DFT results

[DFT (r2SCAN)] Pt₂LiH₆ in Fm3̄m: average volume per atom = 9.1 Å³/atom
[DFT (r2SCAN)] GeSi₂N₄ in Cc: average volume per atom = 11.1 Å³/atom
[DFT-PBEsol] Fe₂AcGe₂ in I4/mmm: average volume per atom = 17.7 Å³/atom
[DFT (r2SCAN)] Zn2BeO3 in Cc: average volume per atom = 9.8 Å³/atom
[DFT (r2SCAN)] Sr2MoOS3 in Pc: average volume per atom = 21.4 Å³/atom
[r2SCAN+rVV10] TiLaAs₂ in Pnma: average volume per atom = 22.9 Å³/atom
[DFT (r2SCAN)] ZrNbSi2 in P-1: average volume per atom = 16.6 Å³/atom
[r2SCAN+rVV10] SnCuP in P3m1: average volume per atom = 18.6 Å³/atom
[r2SCAN+rVV10] Nb₂TaMgS₆ in P6₃22, spin polarization neglected: average volume per atom = 18.6 Å³/atom
[r2SCAN+rVV10] VZrSbO₇ in P2₁/c: average volume per atom = 14.7 Å³/atom
[r2SCAN+rVV10] Th₂AsON in P3m1: average volume per atom = 19.8 Å³/atom
[r2SCAN+U] OsTi₄La₇O₂₁ in P3̄c1: average volume per atom = 12.6 Å³/atom
[DFT (r2SCAN)] indium niobate in Pnc2: average volume per atom = 12.2 Å³/atom; vs experimental value: InNbO4 (P2/c): volume = 11.96 Å³/atom (diffraction)
[r2SCAN+rVV10] GaHoBr₆ in P1̄: average volume per atom = 33.2 Å³/atom
[r2SCAN+rVV10] Pd₃Te₂ in Pnn2: average volume per atom = 21.4 Å³/atom
[r2SCAN+rVV10] ordered In₀.₆Ga₀.₄Sb in I4̄m2: average volume per atom = 32.1 Å³/atom